Computed values

NaCa3MgOs2Si2 (space group P4/nmm) by r2SCAN+rVV10 -> E$_{f}$ -0.33 eV/atom
Cs2AuI5 (space group I4mm) by r2SCAN+rVV10 -> E$_{f}$ -0.94 eV/atom
cuprous oxide (space group Pn-3m, #224) by r2SCAN+U -> E$_{f}$ -0.57 eV/atom [measured: formation enthalpy = -170 kJ/mol (298 K, NIST-JANAF thermochemical tables)]
Ti3MoN5 (space group Cm) by DFT-r2SCAN -> E$_{f}$ -1.42 eV/atom